Simulation summary

Compound  Space group  Case  Theory  Remark  Result  expt.
beta-V2O5  P21/m  -  DD-RSH-CAM  -  theoretical widest gap near the Fermi level 3.718 eV; theoretical gap between filled and empty levels 3.718 eV  V2O5 (Pmmn): band gap = 2.06 eV (powder, diffuse reflectance)
orthorhombic F₇KTi₂  #65  Tiᵢ⁰, 30-atom cell  vdW-DF2  -  density of states within about 0.4 eV of the Fermi level 0.359 states/eV per atom; spin polarisation near the Fermi level 86.24 %; net spin moment of the cell 8 μB; largest spin moment on one atom 1.149 μB  -
orthorhombic CrPt₅  #65  -  r²SCAN  -  formation energy -0.24 eV per atom  -
TaMnIr2  P4/mmm  neutral Ta-on-Mn antisite, 32-atom cell  GGA-PBEsol  -  density of states within about 0.4 eV of the Fermi level 0.720 states/eV per atom; spin polarisation near the Fermi level -21.36 %; net spin moment of the cell 11.15 μB; largest spin moment on one atom 2.076 μB  -
TlOCl  -  Br substituting for Cl in a sheet, 1 in 8  GGA-PBEsol  -  substitution energy 0.14 eV  -
Mn₂Ta₃W  -  (101) slab, about 12 Å thick ({310} on the underlying cubic axes)  r²SCAN  -  density of states within about 0.2 eV of the Fermi level 0.562 states/eV per atom; spin polarisation near the Fermi level 6.77 %; largest spin moment on one atom 4.121 μB  -
orthorhombic NiPtTa₅Ti  #25  -  LDA  -  formation energy -0.31 eV per atom  -
trigonal Co₂Ge₂NiPd  #156  Pt_Ni, 1 in 6  BLYP  doubtful: it includes the strain energy of another functional's geometry  substitution energy 0.02 eV  -